At the PBEsol level, orthorhombic CuHg₂AlSe₄ [Pmn2₁, no. 31] shows a calculated E_g of 0.00 eV. At the PBEsol level, the (11-20) surface of TiTaNb2C3 [R3m] (6.2 Å film) shows a calculated E_g of 0.00 eV. According to r2SCAN, tetragonal MgZr₂Pt [P4mm, no. 99] has a calculated E_g of 0.00 eV. At the r2SCAN level, a (010)-oriented film of Cu₂SiS₃ (~11 Å thick, indexed on the ordered crystal's axes, outermost S replaced by Te) shows a calculated E_g of 0.00 eV. According to r²SCAN0, monoclinic Cd₅HgS₃Te₂Se [Cm, no. 8] has a calculated E_g of 2.03 eV. At the LDA level, the (101̄0) facet of hexagonal TaAgS₂ [P6₃/mmc, no. 194] (slab thickness = 14.2 Å) shows a calculated E_g of 0.00 eV. According to optB86b-vdW, tetragonal U₂RhC₂ [I4/mmm, no. 139] has a calculated E_g of 0.00 eV. When U2RhC2 (I4/mmm) is measured, the band gap is 0 eV (a metal, no gap). At the r2SCAN level, a (110)-oriented film of ScNi (thickness ≈ 9 Å) shows a calculated E_g of 0.00 eV.